Calculated properties

Task: estimate the DFT-r2SCAN result for Ba3InO (space group Pm-3m).
Answer: length of lattice vector a 5.504 angstrom

Q: What does DFT-r2SCAN give for a Ni-on-Pd substitution in tetragonal PdAl₅ (space group I4/mcm, no. 140) (1 in every 8 substituted)?
A: The length of lattice vector a is 6.341 angstrom, the lattice constant c is 9.927 angstrom, the mean dopant–neighbour distance over the 10 closest atoms is 2.549 angstrom and the relative change in volume per atom is -0.942 %.

Experimentally, InAs (F-43m) has a = 6.058 Å (zincblende, ambient conditions).
Q: What does DFT-r2SCAN give for zinc-blende InAs?
A: The length of lattice vector a is 6.108 angstrom.

Task: estimate the DFT-r2SCAN result for an In-on-Bi substitution in cubic Ag₄SnBi (space group F-43m, no. 216) (1 in every 4 substituted).
Answer: length of lattice vector a 7.944 angstrom, mean dopant–neighbour distance over the 16 closest atoms 3.308 angstrom and relative change in volume per atom -1.411 %

Task: estimate the DFT-r2SCAN result for rhombohedral NaAgF₆ (space group R-3, no. 148).
Answer: length of lattice vector a 5.075 angstrom and lattice constant c 14.59 angstrom

Q: What does DFT-r2SCAN give for an Al-on-Si substitution in monoclinic Ag₂SiSeTe₂ (space group Cm, no. 8) (1 in every 6 substituted)?
A: The length of lattice vector a is 7.532 angstrom, the length of lattice vector b is 13.05 angstrom, the lattice constant c is 6.948 angstrom, the mean dopant–neighbour distance over the 4 closest atoms is 2.521 angstrom and the relative change in volume per atom is 0.142 %.

Q: What does DFT-r2SCAN give for tetragonal AgHgPS₄ (space group I-4, no. 82)?
A: The length of lattice vector a is 5.965 angstrom, the lattice constant c is 9.646 angstrom, the volumetric mass density is 4.526 g/cm^3, the mean nearest-neighbour distance is 2.193 angstrom and the average distance from Hg to its 4 nearest neighbors is 2.573 angstrom.

Q: What does DFT-r2SCAN give for monoclinic SrWF₅ (space group C2/c, no. 15)?
A: The length of lattice vector a is 9.344 angstrom, the length of lattice vector b is 6.770 angstrom and the lattice constant c is 8.032 angstrom.

Q: What does DFT-r2SCAN give for orthorhombic Na₂AgP (space group Cmcm, no. 63)?
A: The length of lattice vector a is 8.619 angstrom, the length of lattice vector b is 7.153 angstrom and the lattice constant c is 5.568 angstrom.

Task: estimate the DFT-PBEsol result for SrCaGa2 (space group Amm2).
Answer: length of lattice vector a 4.427 angstrom, length of lattice vector b 4.099 angstrom, lattice constant c 12.00 angstrom, volumetric mass density 4.074 g/cm^3, mean nearest-neighbour distance 2.932 angstrom and shortest nearest-neighbor distance 2.688 angstrom

Task: estimate the DFT-r2SCAN result for Co substituting for Ni in Nb5Ni4P4 (space group P-1) (1 in 8).
Answer: length of lattice vector a 3.509 angstrom, length of lattice vector b 7.226 angstrom, lattice constant c 7.244 angstrom, mean dopant–neighbour distance over the 3 closest atoms 2.185 angstrom and relative change in volume per atom -0.126 %

In experiments on Sb2S3 (Pnma), a = 11.334 Å (powder XRD, on the paper's own axes).
Task: estimate the r²SCAN+D3(BJ) result for stibnite Sb2S3 (space group Pnma).
Answer: length of lattice vector a 11.46 angstrom, length of lattice vector b 3.836 angstrom and lattice constant c 11.20 angstrom